Computed values

formula & symmetry & system & method & remark & result & measured \\
\hline
ordered K$_{0.75}$Rb$_{0.25}$I & Cmmm & - & DFT-LDA & - & theoretical VBM–CBM gap 3.5 eV & - \\
Zr-Pd compound ZrPd & P4/nmm & using the TaPd cell parameters & PET-OMat-S (machine-learned potential) & - & lowest Γ-point phonon frequency excluding acoustic modes (imaginary reported as negative) 128.8 cm-1 & - \\
Nb-Co-Ag compound NbCoAg & P6$_{3}$/mmc & - & MACE-MPA-0 (machine-learned potential) & - & formation energy from the elements 0.3 eV/atom & - \\
Zr-Ag compound Zr$_{4}$Ag & I4/mmm & - & GGA-PBEsol & - & basal-plane ρ$_{e}$-ph at room temperature 51.04 μΩ·cm; c-axis resistivity due to electron-phonon scattering at room temperature 62.72 μΩ·cm; λ$_{e}$-ph 0.607; electronic mean free path at room temperature 3.662 nm & - \\
Rb$_{2}$MoOBr$_{5}$ & I4mm & using the Cs$_{2}$MoOBr$_{5}$ cell parameters & DD-PBE0 & - & maximum atom-resolved spin moment 0.497 Bohr magnetons & - \\
Hf2NiAl & Pmm2 & - & GGA-PBEsol & without LO-TO splitting & maximum zone-center phonon frequency (no LO-TO splitting) 342 cm-1 & - \\
YInCO & R$\bar{3}$m & - & MACE-MPA-0 (machine-learned potential) & without LO-TO splitting & maximum zone-center phonon frequency (no LO-TO splitting) 541 cm-1 & - \\
iron trigallide & P4$_{2}$/mnm & - & r²SCAN & - & formation energy from the elements -0.1 eV/atom & formation enthalpy = -99.2 kJ/mol (powder, 298 K, direct synthesis calorimetry) \\
ordered Ga$_{0.5}$Al$_{1.5}$NP & P3m1 & (0001)-plane biaxial strain: +4.5% & r²SCAN & - & strain perpendicular to the (0001) plane -3.011 % & - \\
tribarium silicate & P$\bar{4}$3m & - & GGA-PBEsol & doubtful & direction-averaged hole mass m$_{h}$ (harmonic mean) 0.974 m0 & - \\
Zr-Re-Rh compound Zr$_{2}$ReRh & P4/mmm & - & HSE & - & lowest Γ-point phonon frequency excluding acoustic modes (imaginary reported as negative) 122.5 cm-1 & - \\
chromium(IV) oxide & Pa$\bar{3}$ & - & r²SCAN+rVV10 & - & magnetic moment 0.7 μ_B/atom & CrO2 (P42/mnm): saturation moment per atom = 0.677 μB (extrapolated to 0 K) \\
Mg-Ir-Ga compound MgIr$_{2}$Ga & Fm$\bar{3}$m & - & PET-OMat-S (machine-learned potential) & - & formation energy from the elements -0.5 eV/atom & - \\
TaMoSi & Cmcm & - & r²SCAN+rVV10 & - & density of states within about 0.2 eV of the Fermi energy 0.465 states/eV per atom & - \\
ordered Hf$_{0.5}$Zr$_{1.5}$Ag & P4mm & - & PET-OMAD-S (machine-learned potential) & - & volume 20 A^3/atom & - \\
SrSnS2 & Pm & on the lattice of SrGeS2 & GGA-PBEsol & - & average nearest-neighbour interatomic distance 2.613 angstrom; Sn-site bond length averaged over the 3 nearest neighbours 2.586 angstrom & - \\